rVV10+SOC predicts that Ga2 Ni1 S4 (space group C2/m) has a net magnetic moment of 0.0 μB per atom.
PET-OMat-S (machine-learned potential) gives gamma-Si<sub>3</sub>N<sub>4</sub> a volume of 8 Å³ per atom. In experiments on Si3N4 (P63/m), the volume is 10.39 Å³/atom (150 K, diffraction).
DFT-LDA predicts that Ga1 Nb6 Rh1 (space group Pm-3) (remark: doubtful: it includes the strain energy of another functional's geometry) has a formation energy of -0.2 eV per atom.
DFT (PBEsol) predicts that Ga1 N1 Sr1 (space group P4/nmm) (uniaxially strained by -3% along [100]) (remark: without LO-TO splitting) has a highest zone-center phonon frequency of 676 cm⁻¹.
vdW-DF3-opt1 gives Se3 Sn1 (space group P4/mmm) (remark: without LO-TO splitting) a highest zone-center phonon frequency of 172 cm⁻¹.
SCAN gives B1 Ru1 (space group P-6m2) a volume of 10 Å³ per atom.
PET-OMAD-S (machine-learned potential) predicts that Ca1 Pt4 Y3 Zn2 (space group C2) (remark: without LO-TO splitting) has a highest zone-center phonon frequency of 230 cm⁻¹.
HSE06 hybrid DFT predicts that InAlGa2AsSb3 (space group Pm) has an energy of mixing from InAl3AsSb3 and InGa3AsSb3 in the Pm structure of 0.649 meV/atom.
r2SCAN+D3(BJ) gives InAlP2 (space group P-4m2) a volume of 23 Å³ per atom.
GFN1-xTB (tight binding) gives O5 Se1 Ti6 (space group P-62m) (ε<sub>biax</sub> = +2% in the (10-10) plane) an energy relative to the unstrained cell of 8.202 meV/atom and a mean in-plane stress, positive in tension of 5.475 GPa.
PET-OMAD-S (machine-learned potential) predicts that Al2 La1 Pt3 (space group P6/mmm) (under +6.75% shear between [0001] and [11-20]) (remark: without LO-TO splitting) has a highest zone-center phonon frequency of 386 cm⁻¹.
DFT (PBEsol) predicts that MgPb3S2Se2 (space group Pmm2) (remark: without LO-TO splitting) has a highest zone-center phonon frequency of 207 cm⁻¹.
HISS predicts that Hf1 Ir1 Rh1 Sn1 (space group F-43m) (remark: without LO-TO splitting) has a highest zone-center phonon frequency of 167 cm⁻¹.
SevenNet-l3i5 (machine-learned potential) gives La2 P2 Pt1 Rh1 (space group P-6m2) an elastic constant C44 of 31.51 GPa, a Poisson's ratio (Hill average) of 0.379, a longitudinal speed of sound in a polycrystal of 4.276 km/s, a transverse speed of sound in a polycrystal of 1.891 km/s and an elastic Debye temperature of 229.9 K.
PET-OMAD-S (machine-learned potential) predicts that ordered HfAuIn<sub>0.25</sub>Ga<sub>0.75</sub> (space group P-43m) (4 GPa) has a lowest optical phonon at the zone centre (negative if imaginary) of 81.38 cm⁻¹.
HISS gives SrCu3Zn2 (space group P6/mmm) a density of states within about 0.2 eV of the Fermi level of 0.267 states/eV per atom.